First-principles data

Compound & Symmetry & Case & Theory & Remark & Result & observed \\
\hline
InGaZnO$_4$ & R3m, No. 160 & +2% biaxial (0001) strain at constant perpendicular cell length & DFT-PBE & - & mean distance to the nearest neighbour 2.036 Å; shortest distance from In to its first shell of neighbours 2.247 Å; longest distance from In to its first shell of neighbours 2.253 Å & - \\
Zr$_2$SnSiO$_8$ & I$\bar{4}$m2, No. 119 & - & rigid-ion Morse (force field) & - & volume 12.2 Å³/atom & - \\
M-YTaO$_4$ & - & - & SevenNet-l3i5 (machine-learned potential) & - & volume 12.6 Å³/atom & YTaO4 (P2/c): volume = 12.21 Å³/atom (diffraction) \\
CrMnTe$_2$ & P$\bar{3}$m1, No. 164 & - & DFT-PBE & - & volume 22.6 Å³/atom & - \\
SnGeSiS$_6$ & Cc, No. 9 & - & HSE06@PBE & - & computed smallest direct gap 2.957 eV & - \\
Ba$_3$ScFeO$_6$ & R$\bar{3}$c, No. 167 & - & DFT (r2SCAN) & - & net moment 0.00 μB/atom & - \\
SnPt$_2$Te$_6$ & P$\bar{3}$m1, No. 164 & - & PBE+D3(BJ) & - & volume 26.0 Å³/atom & - \\
rutile SnO$_2$ & - & (001)-plane biaxial strain: +1% & DFT-PBEsol & - & volume 12.3 Å³/atom & unstrained SnO2 (P42/mnm): volume = 11.92 Å³/atom (diffraction) \\
AuCuCoSn & P3m1 & - & vdW-DF-C09 & - & density of states within about 0.2 eV of the Fermi level 0.658 states/eV per atom; mean Fermi velocity 3.355 10⁵ m/s & - \\
HgMg$_3$S$_4$ & Cm, No. 8 & - & SevenNet-0 (machine-learned potential) & - & lowest optical phonon at the zone centre (negative if imaginary) 47.46 cm⁻¹ & - \\
Hf$_3$NbS$_8$ & P$\bar{4}$m2, No. 115 & - & DFT-PBE & - & energy of formation -1.11 eV/atom & - \\
Cu$_2$IrGa & Fm$\bar{3}$m, No. 225 & under 15 GPa pressure & PET-OMAD-S (machine-learned potential) & - & volume 11.9 Å³/atom & - \\
In$_2$GaAlO$_6$ & P$\bar{6}$m2, No. 187 & - & DFT-PBE & - & lowest optical phonon at the zone centre (negative if imaginary) 85.35 cm⁻¹; mean electronic relative permittivity 4.286; long-wavelength refractive index (mean over directions) 2.070 & - \\
FeSe & - & sheet, +1.6% biaxial strain in its plane & PET-OMat-S (machine-learned potential) & - & lowest optical phonon at the zone centre (negative if imaginary) 125.0 cm⁻¹ & - \\
tetragonal BaTiO$_3$ & P4mm, No. 99 & - & DFT (LDA) & doubtful: it includes the strain energy of another functional's geometry & energy relative to the Pm structure 0.47 meV/atom & - \\
WSTe & R3m, No. 160 & under 2 GPa pressure & rSCAN & - & computed band gap 0.52 eV & - \\
Pd4Se & P-421c & - & DFT (r2SCAN) & - & energy of formation -0.17 eV/atom & - \\
BaSnN$_3$ & Pm$\bar{3}$m, No. 221 & - & DFT (r2SCAN) & - & density of states within about 0.2 eV of the Fermi level 1.125 states/eV per atom & - \\
Li$_3$Cd & Fm$\bar{3}$m, No. 225 & -0.75% [111] uniaxial strain & DFT (LDA) & - & energy relative to the unstrained cell 0.141 meV/atom; uniaxial stress, positive in tension -0.441 GPa & - \\
RuCo & R$\bar{3}$m, No. 166 & - & BLYP & not the ground state; doubtful: it includes the strain energy of another functional's geometry & energy of formation 0.28 eV/atom & - \\
Cu2PbGeS4 & I-4 & +1.2% biaxial strain in the (001) plane & PET-MAD-S 1.6 (machine-learned potential) & - & volume 21.9 Å³/atom & - \\
K2Fe5Sn3 & I4/mmm & - & DFT-PBE & - & volume 22.3 Å³/atom & - \\
Y$_2$InGaO$_6$ & P$\bar{6}$m2, No. 187 & constrained to the Sc$_2$InGaO$_6$ lattice & DFT-PBEsol & - & mean distance to the nearest neighbour 2.001 Å; mean distance from the Y site to its 6 nearest neighbours 2.204 Å & - \\
PbMgBr$_2$I$_2$ & Pmm2, No. 25 & - & PBE+D3(BJ) & - & energy of formation -1.13 eV/atom & - \\
SrSi$_6$N$_8$ & Imm2, No. 44 & - & DFT-PBE & - & hole mass (harmonic mean over directions) 1.532 m_e & - \\
Ag$_2$GaAlO$_4$ & P$\bar{6}$m2, No. 187 & - & DFT-PBE & - & energy of formation -1.60 eV/atom & - \\
WMoS$_4$ & Pmn2$_1$, No. 31 & - & PBE+D3(BJ) & - & density 6.409 g/cm³; mean distance to the nearest neighbour 2.409 Å; lattice constant a 3.185 Å; lattice constant b 5.686 Å; lattice constant c 11.68 Å; mean distance from the S site to its 3 nearest neighbours 2.431 Å & - \\
Cd$_2$Zn$_2$S$_3$Se & P3m1, No. 156 & - & GLLB-SC & - & mean electron mass 0.17 m_e & - \\
Co$_2$Si & Fm$\bar{3}$m, No. 225 & - & DFT-PBE & - & energy of formation -0.18 eV/atom & Co2Si (Co2Si type, orthorhombic, Pnma): formation enthalpy = -27.6 kcal/mol, or -0.399 eV/atom \\
Au$_3$TaS$_2$Te$_2$ & Cmm2, No. 35 & (010)-plane biaxial strain: -0.8% & DFT (r2SCAN) & - & volume 28.1 Å³/atom & - \\
MoFe$_3$Ge$_4$ & R3, No. 146 & - & RPBE & doubtful: it includes the strain energy of another functional's geometry & energy of formation 0.03 eV/atom & - \\
SnSi$_7$C$_8$ & Pm, No. 6 & (001)-plane biaxial strain: -1.5% & HSE06@PBE & - & computed band gap 2.25 eV & - \\